Benchmark for C6H10NO5P (P-1)

Volume
- calculated, r²SCAN+rVV10: 8.62 Å³/atom
- measured: 9.30 Å³/atom (293 K, diffraction)